Simulation summary

Compound & Space group & System & Method & Remark & Result & measured \\
\hline
Ca2Rh2Hg & Immm & - & PET-OMAD-S (machine-learned potential) & - & Hill shear modulus 26.97 GPa; Young's modulus E in the Hill approximation 72.69 GPa; Poisson's ratio from the Hill-averaged bulk and shear moduli 0.347; longitudinal wave velocity of the polycrystalline aggregate 3.873 km/s; transverse acoustic velocity v$_{T}$ in polycrystalline form 1.873 km/s; Θ$_{D}$ (elastic) 227.1 K & - \\
K2NaTa3O9 & P-3m1 & - & MN15-L & - & electron effective mass m* 0.42 m_0 & - \\
Ti4MoPt & P4/mmm & - & r2SCAN & - & length of lattice vector a 3.184 angstrom; cell parameter along the c axis 9.469 angstrom; density ρ 8.347 g/cm^3; mean nearest-neighbor separation 2.712 angstrom; average distance between Pt and its 8 nearest neighbours 2.726 angstrom & - \\
In$_{2}$Al$_{3}$As$_{3}$P$_{2}$ & Imm2, No. 44 & under 4 GPa pressure & PBEsol & without LO-TO splitting & ω$_{max}$(Γ) 429 cm^-1 & - \\
GaAl$_{3}$As$_{2}$PSb & Pm, No. 6 & - & GFN1-xTB (tight binding) & - & cell volume per atom 22.9 A^3/atom & - \\
BaMgPt$_{2}$Si & I-4m2, No. 119 & - & PET-MAD-S 1.6 (machine-learned potential) & - & lowest zone-center optical phonon frequency (negative if imaginary) 78.28 cm^-1 & - \\
VTaCN & P-6m2, No. 187 & - & BEEF-vdW & - & bulk resistivity × MFP, basal plane 12.17 10⁻¹⁶ Ω m²; bulk resistivity × MFP, c direction 5.364 10⁻¹⁶ Ω m² & - \\
Ga$_{3}$AlAs$_{3}$Sb & R3m, No. 160 & - & PET-OMat-S (machine-learned potential) & - & cell volume per atom 25.3 A^3/atom & - \\
Rb$_{2}$CdF$_{4}$ & I4/mmm, No. 139 & (001) biaxial strain, ε = -0.8% & LDA & - & cell volume per atom 17.8 A^3/atom & - \\
H$_{2}$AlBr$_{5}$ & P1, No. 1 & - & HSE06+D3 & without LO-TO splitting & ω$_{max}$(Γ) 2520 cm^-1 & - \\
Mo4Ir3Pt & Cmm2 & - & r2SCAN & - & electronic DOS in a window of about ±0.2 eV centered on the Fermi energy 0.543 states/eV per atom & - \\
zinc blende strontia & F-43m, No. 216 & - & r2SCAN & - & length of lattice vector a 5.584 angstrom; density ρ 3.952 g/cm^3; mean nearest-neighbor separation 2.418 angstrom; average distance between Sr and its 4 nearest neighbours 2.418 angstrom & SrO (rock salt, Fm-3m): density 4.99 g/cm³ (300 K, X-ray density) \\
Ta$_{2}$Ni$_{3}$Ir & R-3m, No. 166 & with the lattice vectors of Ta$_{2}$CoNi$_{3}$ & HSE06 & without LO-TO splitting & ω$_{max}$(Γ) 438 cm^-1 & - \\
CsNa$_{2}$ScP$_{2}$O$_{8}$ & P-3m1, No. 164 & - & PBEsol & - & cell volume per atom 13.6 A^3/atom & - \\
Ba$_{2}$WO$_{5}$ & Pnma, No. 62 & uniaxially strained by +1% along [001] & r2SCAN & - & calculated minimum direct band gap 3.319 eV & unstrained Ba2WO5 (Pnma): band gap 3.9 eV (powder, UV-vis diffuse reflectance) \\
half-Heusler ZrPdSn & - & (111) biaxial strain, ε = +1% & evGW@r²SCAN & - & calculated bandgap 0.74 eV & - \\
In$_{4}$BAs$_{3}$Sb$_{2}$ & R3m, No. 160 & - & r2SCAN & - & density ρ 5.515 g/cm^3; mean nearest-neighbor separation 2.538 angstrom; length of lattice vector a 4.298 angstrom; cell parameter along the c axis 52.98 angstrom; average distance from the In site to its 4 nearest neighbors 2.701 angstrom & - \\
TiSi$_{3}$C$_{4}$ & Pmm2, No. 25 & (001) biaxial strain, ε = +1% & GFN1-xTB (tight binding) & - & strain energy per atom 2.006 meV/atom; average in-plane normal stress (+ tensile, − compressive) 2.805 GPa & - \\
NaScS$_{2}$O$_{8}$ & P-3m1, No. 164 & - & LDA & - & elastic stiffness c33 57.11 GPa; elastic stiffness c44 34.61 GPa; Poisson's ratio from the Hill-averaged bulk and shear moduli 0.253; longitudinal wave velocity of the polycrystalline aggregate 5.843 km/s; transverse acoustic velocity v$_{T}$ in polycrystalline form 3.359 km/s; Θ$_{D}$ (elastic) 480.8 K & - \\
Ca$_{2}$Rh & I4/mmm, No. 139 & - & SevenNet-0 (machine-learned potential) & doubtful: it relaxed to a cell whose proportions differ from the given one's by over 8% & elastic stiffness c44 19.03 GPa; Poisson's ratio from the Hill-averaged bulk and shear moduli 0.290; longitudinal wave velocity of the polycrystalline aggregate 4.030 km/s; transverse acoustic velocity v$_{T}$ in polycrystalline form 2.192 km/s; Θ$_{D}$ (elastic) 246.8 K & - \\
HfWS$_{2}$Te$_{2}$ & P-6m2, No. 187 & - & LDA & - & elastic stiffness c44 13.18 GPa; Poisson's ratio from the Hill-averaged bulk and shear moduli 0.269 & - \\
Sc3Hf2ZrRu6 & Immm & - & PBEsol & - & longitudinal wave velocity of the polycrystalline aggregate 5.473 km/s; transverse acoustic velocity v$_{T}$ in polycrystalline form 2.941 km/s; Θ$_{D}$ (elastic) 386.3 K & - \\
Pb2Fe2OS2F2 & I4/mmm & -3% biaxial strain in the (001) plane & PBEsol & - & cell volume per atom 15.2 A^3/atom & - \\
rhombohedral potassium niobium oxide & - & (11-20) in-plane biaxial strain of +2%, no out-of-plane cell relaxation & HSE12s & - & calculated bandgap 4.08 eV & - \\